First-principles data

Calculations on Ti4VCN4 (space group Immm) (ε_biax = -1.5% in the (001) plane) with LAK yield a density of states within about 0.2 eV of the Fermi energy of 0.427 states/eV per atom.

Calculations on Ti4Ge3C (space group Pm) with PET-OMAD-S (machine-learned potential) (remark: without LO-TO splitting) yield a highest Γ-point phonon frequency of 578 cm^-1.

Calculations on 8H-zinc sulphide (-1.5% (10-10) biaxial strain, out-of-plane dimension fixed) with DFT-LDA yield a hole conductivity effective mass (directional harmonic mean) of 0.375 m_e. Experimentally, unstrained ZnS (phase not stated) has a hole mass of 0.58 m_e.

With GFN1-xTB (tight binding), we obtain for W2Mo2Se7Te (space group Pm) (ε_biax = -0.75% in the (100) plane) (remark: doubtful: it relaxed to a cell whose proportions differ from the given one's by over 8%) a cell volume per atom of 18.9 A^3/atom.

With MACE-MPA-0 (machine-learned potential), we obtain for HfNiGe5 (space group P4/mmm) a ΔH_f of -0.02 eV/atom.

With r2SCAN meta-GGA, we obtain for Rb2Pd3Se4 (space group Fddd) a calculated band gap of 1.10 eV.

Calculations on zincblende aluminum nitride with DFT-LDA (remark: doubtful: it includes the strain energy of another functional's geometry) yield a relative energy vs. the wurtzite polymorph of 22.77 meV/atom.

With GFN1-xTB (tight binding), we obtain for GeSi2N4 (space group Pm) (ε_biax = -3.6% in the (100) plane) (remark: doubtful) a hole conductivity effective mass (directional harmonic mean) of 2.401 m_e.

Calculations on bismuth(III) oxide (space group P-4b2) with r2SCAN meta-GGA yield a relative energy E_rel (reference: P21/c structure) of 267.4 meV/atom.

With HSE06@PBE, we obtain for zincblende germanium carbide (space group F-43m) (ε_biax = +1% in the (001) plane) a calculated band gap of 2.21 eV.

Calculations on alpha-PbO2-type tin dioxide (at a pressure of 6 GPa) with B3LYP yield a calculated band gap of 3.71 eV. In experiments on SnO2 (Pbcn), the band gap is 3.74 eV (film, optical transmission).

Calculations on MgZnO2 (space group P3m1) (+2.4% biaxial strain in the (0001) plane) with DFT (PBEsol) yield a calculated band gap of 1.51 eV. In the lab, Mg0.5Zn0.5O (alloy) shows a band gap of 4.5 eV (film, metastable solid solution).